Simulation summary

HSE06@PBE run on CsBiF₆ (space group R3̄, rhombohedral), strained +1.8% in shear between [11̄00] and [0001] finished: calculated smallest direct gap = 5.069 eV
PBEsol run on HfTi₂NiSi₄ (space group Pm, monoclinic), uniaxial strain ε = -1% along [001] finished: volume = 14 Å^3/atom
GFN1-xTB (tight binding) run on TiW₂NbS₈ (space group P3m1, trigonal), +2% isotropic strain within the (0001) plane finished: volume = 17 Å^3/atom
PBE run on In₅GaN₆ (space group P3m1, trigonal) finished: cell length a = 3.524 Å, lattice parameter c = 17.16 Å, theoretical density = 6.548 g/cc, mean nearest-neighbour (NN) spacing = 2.126 Å, shortest In nearest-neighbour distance = 2.161 Å, distance from In to its farthest first-shell neighbor = 2.206 Å
PBEsol run on Hf₅CuSn₃ (space group P6₃/mcm, hexagonal), uniaxial strain ε = -2.4% along [0001] finished: cell length a = 8.518 Å, lattice parameter c = 5.607 Å, theoretical density = 12.37 g/cc, mean nearest-neighbour (NN) spacing = 2.769 Å, shortest Hf nearest-neighbour distance = 2.643 Å, distance from Hf to its farthest first-shell neighbor = 2.995 Å; vs experiment: unstrained Hf5CuSn3 (P63/mcm): a = 8.51 Å (X-ray powder diffraction)
LDA run on Ga₄Al₂N₃As₃ (space group P3m1, trigonal), -1% isotropic strain within the (0001) plane finished: density of electronic states g(E) within roughly 0.4 eV on either side of the Fermi level = 0.098 states/eV per atom, energy relative to the unstrained structure = 1.962 meV atom⁻¹, average in-plane stress (tensile positive) = -1.903 GPa
CHGNet 0.3.0 (machine-learned potential) run on Cs₂Ag₄Cl₄IBr (space group Pm, monoclinic), uniaxial strain ε = -2.4% along [001] finished: volume = 33 Å^3/atom
revPBE run on cubic perovskite SrNbO₃ (space group Pm3̄m, cubic) (remark: doubtful) finished: density of electronic states g(E) within roughly 0.2 eV on either side of the Fermi level = 0.235 states/eV per atom
PBEsol run on NiZnSn₂ (space group P3̄m1, trigonal), -1.5% isotropic strain within the (112̄0) plane finished: cell length a = 4.132 Å, lattice parameter c = 4.904 Å, theoretical density = 8.161 g/cc, mean nearest-neighbour (NN) spacing = 2.528 Å, shortest Zn nearest-neighbour distance = 2.452 Å, distance from Zn to its farthest first-shell neighbor = 2.796 Å
PBEsol run on RuCoAl₂ (space group Fm3̄m, cubic) finished: density of electronic states g(E) within roughly 0.2 eV on either side of the Fermi level = 0.515 states/eV per atom, mean Fermi velocity ⟨v_F⟩ = 4.673 10⁵ m/s, Voigt–Reuss–Hill shear modulus = 120.0 GPa, VRH Young's modulus = 301.4 GPa, elastic modulus C11 = 344.3 GPa, elastic modulus C12 = 136.6 GPa
PBE+SOC run on NaAuTe (space group P4/nmm, tetragonal) finished: ΔH_f = -0.4 eV per atom
RPBE run on SnSe, isolated sheet finished: lowest optical-branch frequency at the BZ center (negative for an imaginary mode) = 53.83 cm-1
r2SCAN run on Fe₂AlO₄ (space group Imma, orthorhombic) (remark: not the ground state) finished: density of electronic states g(E) within roughly 0.4 eV on either side of the Fermi level = 0.341 states/eV per atom, spin polarisation near the Fermi level = -99.97 %, largest atomic spin magnetic moment = 3.970 μB
BLYP run on KCuMoN₂ (space group P4̄m2, tetragonal), uniaxial strain ε = -1.5% along [100] finished: density of electronic states g(E) within roughly 0.2 eV on either side of the Fermi level = 0.562 states/eV per atom
PBEsol run on Y₆ZnGaC₂ (space group Fm3̄m, cubic) finished: ΔH_f = -0.4 eV per atom
MACE-MPA-0+D3(BJ) (machine-learned potential) run on O3-NaRhO₂ (space group R3̄m, rhombohedral), +1.5% isotropic strain within the (0001) plane finished: volume = 11 Å^3/atom; vs experiment: unstrained NaRhO2 (R-3m): volume = 10.75 Å³/atom (diffraction)